DFT results

Q: What does r²SCAN give for HoGa₃ (No. 194)?
A: The volume is 18.7 Å³ per atom.
Experimentally, HoGa3 (Pm-3m) has a volume of 18.87 Å³/atom (diffraction).

Q: What does r²SCAN give for CaCuAl6 (P4/mmm)?
A: The shear modulus is 50.9 GPa, the Young's modulus is 125 GPa, the Poisson ratio is 0.23, the density is 2.95 g/cm³, the hydrostatic bulk modulus is 75.6 GPa and the universal anisotropy index is 0.29.

Task: estimate the r2SCAN+U+rVV10 result for NiSeO₃ (No. 12).
Answer: hole density of states mass 9.1 m_e, effective density of valence states at 300 K 6.9e+20 per cm³ and distance to the next valence band of its spin 0.28 eV

Q: What does r²SCAN give for Ba₄Cd₃Tl (No. 139)?
A: The mean Bader basin volume (Ba) is 32.1 Å³, the mean Bader basin volume (Cd) is 43.1 Å³ and the mean Bader basin volume (Tl) is 47.4 Å³.

Q: What does r²SCAN give for Au₃Sn₂Ge₂ (No. 12)?
A: The nearest neighbours (Au–Ge) is 2.49 Å and the nearest neighbours (Au–Sn) is 2.79 Å.

Q: What does r²SCAN give for CaRh2GaGe (P4/nmm)?
A: The states at the Fermi level per eV per atom of its element (Ca 3d) is 0.29, the states at the Fermi level per eV per atom of its element (Rh 4d) is 0.36, the states at the Fermi level per eV per atom of its element (Ga 4s) is 0.061, the states at the Fermi level per eV per atom of its element (Ga 4p) is 0.41, the states at the Fermi level per eV per atom of its element (Ge 4s) is 0.048 and the states at the Fermi level per eV per atom of its element (Ge 4p) is 0.26.

Task: estimate the r²SCAN result for La₂Ir₂Sn (No. 15).
Answer: volume 23.7 Å³ per atom

Task: estimate the r²SCAN result for CeAgF₅ (No. 15).
Answer: mean Bader charge (Ag) 0.88 e, mean Bader charge (Ce) 2.62 e and mean Bader charge (F) -0.70 e

Task: estimate the r²SCAN result for FePdPtAu (No. 99).
Answer: interband ε2 (0.5 eV) 52, interband ε2 (0.75 eV) 40, interband ε2 (1 eV) 30, interband ε2 (1.25 eV) 28, interband ε2 (1.5 eV) 27 and interband ε2 (2 eV) 24

Q: What does r²SCAN give for Mg2Ir2AgZn5 (P4/mbm)?
A: The unscreened plasma energy of free electrons is 3.71 eV, the least unscreened plasma energy over polarisations is 3.15 eV, the lowest plasmon is 14.05 eV, the plasmonic quality −ε1/ε2 at 633 nm is 0.42, the sunlight absorbed by an opaque piece is 36 % and the daylight through a 10 nm film is 30 %.

Q: What does r2SCAN+rVV10 give for C₈H₁₀FeO₄ (No. 2)?
A: The elastic constant (C44) is 12.9 GPa, the elastic constant (C55) is 8.1 GPa, the elastic constant (C66) is 9.5 GPa, the elastic constant (C14) is -0.7 GPa, the elastic constant (C15) is -2.6 GPa and the elastic constant (C16) is -0.1 GPa.

Q: What does r2SCAN+U give for ZnNiTi(PO₄)₃ (No. 161)?
A: The magnetisation is 0.055 T and the spin polarisation at Fermi level is 100 %.

Task: estimate the r²SCAN result for K₃Ta₃Si₂O₁₃ (No. 189).
Answer: mean Bader basin volume (K) 17.9 Å³, mean Bader basin volume (Ta) 9.0 Å³, mean Bader basin volume (Si) 2.7 Å³ and mean Bader basin volume (O) 14.9 Å³

Task: estimate the r²SCAN result for V₄AuZnC₂ (No. 187).
Answer: absorption of a small sphere in water (400 to 700 nm) 14 μm²/μm³ and absorption of a small sphere in water (700 to 1350 nm) 4.5 μm²/μm³

Q: What does r²SCAN give for ThBeSn (P63/mmc)?
A: The states at the Fermi level per eV per atom of its element (Th 6d) is 0.28, the states at the Fermi level per eV per atom of its element (Th 5f) is 0.15, the states at the Fermi level per eV per atom of its element (Sn 5s) is 0.001 and the states at the Fermi level per eV per atom of its element (Sn 5p) is 0.036.

Task: estimate the r2SCAN shifted to the HSE06 gap result for YCd₃P₃ (No. 194).
Answer: refractive index at long wavelengths 3.27, electronic permittivity 10.7, refractive index at 589 nm 4.10, birefringence at long wavelengths 0.065, birefringence at 589 nm 0.051 and onset of direct absorption at 1 per μm 1.80 eV

Q: What does r²SCAN give for Mg8Au6Al (R-3) (remark: metallic, and in good metals electrons carry most of the heat)?
A: The bulk over shear modulus is 2.21, the longitudinal sound speed is 3.97 km/s, the transverse sound speed is 2.11 km/s, the mean sound speed is 2.36 km/s, the Debye temperature is 260 K and the minimum lattice thermal conductivity is 0.63 W/(m K).

Q: What does r2SCAN+U give for Ca(VO)₂(PO₄)₂ (No. 43)?
A: The effective density of valence states at 300 K is 2.4e+20 per cm³, the distance to the next valence band of its spin is 0.00 eV and the distance to the valence top of the other spin is 1.39 eV.

Task: estimate the r²SCAN result for Li₂BaMg(PO₄)₂ (No. 147).
Answer: field gradient Vzz (Li) 0.083 ×10²¹ V/m², field gradient's asymmetry (Li) 0.00, quadrupole coupling size (Li) 0.081 MHz, highest NQR line (Li) 0.040 MHz, field gradient Vzz (Ba) -3.07 ×10²¹ V/m² and field gradient's asymmetry (Ba) 0.00

Q: What does r²SCAN give for Ca₂Pt₃GeSi₄ (No. 115)?
A: The electrons per atom (filled shells, Si 3p) is 3.0 and the band centre from the Fermi level (filled shells, Si 3p) is -4.05 eV.

Q: What does r²SCAN give for K₂Zn(SO₄)₂ (No. 14)?
A: The field gradient Vzz (Zn) is 1.97 ×10²¹ V/m², the field gradient's asymmetry (Zn) is 0.55, the quadrupole coupling size (Zn) is 5.81 MHz and the highest NQR line (Zn) is 1.66 MHz.

Q: What does r²SCAN give for HfRhSn (No. 216)?
A: The absorption of a small sphere in water (400 to 700 nm) is 5.5 μm²/μm³ and the absorption of a small sphere in water (700 to 1350 nm) is 9.6 μm²/μm³.

Task: estimate the r2SCAN+rVV10 result for Ag₅TeSe₂ (No. 139).
Answer: mean Bader basin volume (Ag) 18.2 Å³, mean Bader basin volume (Te) 28.6 Å³ and mean Bader basin volume (Se) 22.6 Å³

Q: What does r²SCAN give for BaAu₂ZnGa (No. 119)?
A: The shear modulus is 13.5 GPa, the Young's modulus is 37.9 GPa, the Poisson ratio is 0.40, the density is 9.62 g/cm³, the hydrostatic bulk modulus is 63.9 GPa and the universal anisotropy index is 3.9.